Simulation summary

Formula & Space group & Case & observed & Functional & Remark & Result \\
\hline
cubic HfO$_{3}$Sr & Pm$\bar{3}$m, no. 221 & - & band gap 6.1 eV (cubic perovskite) & HSE06@PBE & - & calculated E$_{gap}$ 5.56 eV \\
PX-phase O$_{3}$PbTi & - & biaxial ε$_{∥}$ = +2.4%, (001) plane & - & PW91 & - & calculated E$_{gap}$ 2.34 eV \\
AlN$_{4}$Sc$_{2}$Y & P2/m, no. 10 & - & - & WC & doubtful: it includes the strain energy of another functional's geometry & ΔH$_{f}$ -1.70 eV atom⁻¹ \\
CaNb$_{2}$O$_{6}$Ta & Amm2, no. 38 & - & - & LDA & - & ΔH$_{f}$ -2.72 eV atom⁻¹ \\
CrFO & - & 2D sheet & - & HSE06 & - & calculated E$_{gap}$ 4.10 eV \\
ordered Sc$_{0.5}$Ga$_{0.5}$N & P$\bar{4}$m2, no. 115 & +3% axial strain in the [100] direction & - & LDA & - & CBM effective mass 0.33 m0 \\
Cd$_{2}$CuGaS$_{4}$ & I$\bar{4}$2m, no. 121 & biaxial ε$_{∥}$ = -1.2%, (100) plane & - & PET-MAD-S 1.6 (machine-learned potential) & - & wavenumber of the lowest-lying optical phonon at the Brillouin zone centre (negative if imaginary) 58.93 cm-1 \\
In$_{2}$N$_{5}$Sc$_{2}$Y & Imm2, no. 44 & +0.5% axial strain in the [100] direction & - & GGA-PBE & doubtful & directionally averaged hole effective mass (harmonic mean) 0.571 m0 \\
MoO$_{9}$W$_{2}$ & Cmmm, no. 65 & biaxial ε$_{∥}$ = -1.5%, (001) plane & - & PET-OMat-S (machine-learned potential) & - & cell volume per atom 15.1 Å^3/atom \\
CoPtSi$_{4}$ & R$\bar{3}$m, no. 166 & - & - & SevenNet-l3i5 (machine-learned potential) & - & K$_{0}$ 153 GPa \\
HgZnSe2 & P3m1 & - & - & LDA & - & ΔH$_{f}$ -0.39 eV atom⁻¹ \\
AlAsBN & P$\bar{6}$m2, no. 187 & - & - & MACE-MPA-0+D3(BJ) (machine-learned potential) & doubtful: it relaxed to a cell whose proportions differ from the given one's by over 8% & K$_{0}$ 137 GPa \\
B2 CuSc & Pm$\bar{3}$m, no. 221 & - & - & r²SCAN & - & K$_{0}$ 96 GPa \\
ordered In$_{0.75}$Ga$_{0.25}$S & P3m1, no. 156 & - & - & PBE+D3(BJ) & - & ΔH$_{f}$ -0.60 eV atom⁻¹ \\
AgAu$_{2}$Co & Pmm2, no. 25 & biaxial ε$_{∥}$ = +1.5%, (001) plane & - & GGA-PBE & - & length of lattice vector a 2.825 Å; unit cell dimension b 4.683 Å; unit-cell edge length c 5.014 Å; calculated density 14.04 g/cm3; average nearest-neighbor distance 2.821 Å; shortest Ag–neighbor distance in the first coordination shell 2.825 Å \\
Ag$_{3}$Pt & Pm$\bar{3}$m, no. 221 & biaxial ε$_{∥}$ = +2.25%, (001) plane & - & EAM (force field) & - & wavenumber of the lowest-lying optical phonon at the Brillouin zone centre (negative if imaginary) 87.71 cm-1 \\
CrF$_{7}$K$_{2}$Zn & Imma, no. 74 & - & - & r²SCAN & - & maximum spin magnetic moment on a single atom 2.870 μB \\
MnCoPd3Pt3 & P-4m2 & - & - & r²SCAN & - & density of electronic states g(E) within roughly 0.2 eV on either side of the Fermi level 0.715 states/eV per atom; spin polarisation of the electronic states near the Fermi level -7.45 %; maximum spin magnetic moment on a single atom 4.068 μB \\
Ge$_{4}$Ni$_{3}$Pd & Pm, no. 6 & - & - & PET-OMat-S (machine-learned potential) & - & K$_{0}$ 129 GPa \\
ordered Ge$_{0.375}$Si$_{0.625}$ & P3m1, no. 156 & +3.38% [1$\bar{1}$00]/[0001] shear strain & - & GGA-PBEsol & - & strain energy per atom 3.340 meV atom⁻¹; tangential stress 1.497 GPa \\
AsNi$_{2}$PSe$_{6}$ & Cm, no. 8 & - & - & rev-vdW-DF2 & - & ΔH$_{f}$ -0.14 eV atom⁻¹ \\
O$_{5}$Ta$_{2}$ & Pmmn, no. 59 & biaxial ε$_{∥}$ = +1%, (100) plane & - & GGA-PBEsol & - & strain energy per atom 3.017 meV atom⁻¹; average in-plane stress (tensile positive) 3.632 GPa \\
Na2HPO4 & P21 & -1% uniaxial strain along [010] & - & GGA-PBEsol & - & calculated E$_{g}$^dir 4.999 eV \\
Ba$_{2}$InNbO$_{6}$ & P4/mmm, no. 123 & - & - & PET-OMAD-S (machine-learned potential) & - & cell volume per atom 14.3 Å^3/atom \\
Pb$_{2}$Se$_{3}$Sn & P$\bar{3}$m1, no. 164 & - & Pb2Se3Sn (alloy, Fm-3m): band gap 0.1 eV (film, doped, 2 K, infrared Landau-level magneto-spectroscopy) & PW91 & doubtful: the gap is so narrow that the bands may be crossed or inverted & calculated E$_{g}$^dir 0.082 eV \\
GeNi$_{6}$Pt$_{2}$Si$_{7}$ & Pm, no. 6 & - & - & r²SCAN & - & cell volume per atom 12.9 Å^3/atom \\
AgCl & F$\bar{4}$3m, no. 216 & - & AgCl (Fm-3m): formation enthalpy -127.07 kJ/mol (298.15 K) & r²SCAN & - & ΔH$_{f}$ -0.57 eV atom⁻¹ \\
C$_{2}$Si$_{2}$SnZr & P3m1, no. 156 & - & - & PET-OMAD-S (machine-learned potential) & - & wavenumber of the lowest-lying optical phonon at the Brillouin zone centre (negative if imaginary) 33.25 cm-1 \\
hexagonal InN & - & biaxial ε$_{∥}$ = -2.4%, (11$\bar{2}$0) plane & InN (F-43m): highest zone-centre phonon 457 cm⁻¹ (film, Raman scattering) & GGA-PBEsol & without LO-TO splitting & highest optical phonon frequency at Γ 574 cm-1 \\
rosiaite (O$_{6}$PbSb$_{2}$) & - & - & - & RPBE & - & calculated E$_{g}$^dir 2.260 eV \\
Co$_{3}$Li$_{4}$NbO$_{8}$ & R$\bar{3}$m, no. 166 & - & - & GGA-PBE & - & maximum spin magnetic moment on a single atom 2.703 μB \\
NbWCN & P3m1 & +2.25% biaxial strain in the (0001) plane, other dimensions held & - & GGA-PBE & - & density of electronic states g(E) within roughly 0.2 eV on either side of the Fermi level 0.157 states/eV per atom; ⟨v$_{F}$⟩ 3.063 10⁵ m/s; strain energy per atom 26.60 meV atom⁻¹; average in-plane stress (tensile positive) 16.81 GPa \\